formula, symmetry, case, method, remark, formation enthalpy [eV per atom], experimental value
MgPbSn, Fmmm, -, DFT (r2SCAN), -, 0.0, -
GeBiSbTe4, P2, -, DFT (LDA), -, 0.0, -
hexagonal HgS, P63mc, started as P63mc (form 2), WC, doubtful: it includes the strain energy of another functional's geometry, -0.2, HgS (phase not stated): formation enthalpy = -58.2 kJ/mol (298 K)
CoAl3, P42/mnm, -, SevenNet-l3i5 (machine-learned potential), -, -0.4, CoAl3 (phase not stated): formation enthalpy = -36.4 kcal/mol (298 K)
HfZrTi2O8, C222, -, SevenNet-0 (machine-learned potential), -, -3.3, -
chalcopyrite CuInTe2, -, -, DFT-PBE, doubtful: it includes the strain energy of another functional's geometry, -0.2, formation enthalpy = -0.2775 eV/atom
trigonal Hf3S4Se2, P-3m1, -, DFT (r2SCAN), doubtful: it includes the strain energy of another functional's geometry, -1.7, -
antiperovskite Co4N, -, spins ferromagnetic, DFT (r2SCAN), doubtful: it includes the strain energy of another functional's geometry, 0.1, -
2H-WSSe, -, -, DFT-PBEsol, doubtful: it includes the strain energy of another functional's geometry, -0.7, -
orthorhombic AgThCuS3, Cmcm, -, SevenNet-0 (machine-learned potential), -, -1.0, -
orthorhombic W6Mo, Fmmm, -, DFT-PBE, -, 0.0, -
tetragonal Ca2MgPbGe2, P-4m2, -, MACE-MPA-0 (machine-learned potential), -, -0.3, -
rhombohedral Cs2TeCl3I3, R3m, -, PET-OMat-S (machine-learned potential), -, -1.2, -
Sc2Al3In3O12, R3, -, LAK, doubtful: it includes the strain energy of another functional's geometry, -2.9, -
orthorhombic ZnSnPAs, I212121, -, DFT-PBEsol, doubtful: it includes the strain energy of another functional's geometry, -0.1, -
monoclinic GeCdZn4O6, Cm, -, DFT (r2SCAN), doubtful: it includes the strain energy of another functional's geometry, -1.4, -
triclinic Si3GeN4SeO, P1, P1 order with 38% unlike pairs, RPBE, doubtful: it includes the strain energy of another functional's geometry, -0.8, -
trigonal InGaAlAs3, P3m1, -, DFT (LDA), -, -0.3, -
orthorhombic CdZn3SeTe3, Pmm2, -, DFT-PBEsol, -, -0.4, -
tetragonal CoCuAl2, P4mm, -, MACE-MPA-0 (machine-learned potential), -, -0.2, -
orthorhombic W3C, Pnma, -, DFT (LDA), doubtful: it includes the strain energy of another functional's geometry, 0.1, -
NbFeGa, Pnma, -, DFT-PBE, -, -0.2, -
rhombohedral HfSi3O8, R3m, -, MACE-MPA-0+D3(BJ) (machine-learned potential), -, -3.0, -
trigonal CaZn2S2Se, P3m1, -, PET-OMat-S+D3(BJ) (machine-learned potential), -, -1.1, -
orthorhombic Co3PtSi8, Pmmm, -, PET-OMat-S (machine-learned potential), -, -0.5, -
cubic IrAu, Pm-3m, -, BLYP, doubtful: it includes the strain energy of another functional's geometry, 0.7, -
tetragonal Ga4Sb3Bi, P-4m2, -, SevenNet-l3i5 (machine-learned potential), -, -0.1, -
trigonal AuCoSn2, P3m1, -, optB88-vdW, doubtful: it includes the strain energy of another functional's geometry, -0.1, -
Tb2Ni12Si7, P-6, -, DFT-PBE, -, -0.7, -
In5ScN6, P31m, -, DFT-PBEsol, doubtful: it includes the strain energy of another functional's geometry, -0.4, -
monoclinic TiTaAl2, P2/m, -, r²SCAN+rVV10, -, -0.1, -
orthorhombic PbO, -, started as Pca21, r²SCAN+rVV10, doubtful: it includes the strain energy of another functional's geometry, -1.4, formation enthalpy = -217.3 kJ/mol (at 298 K)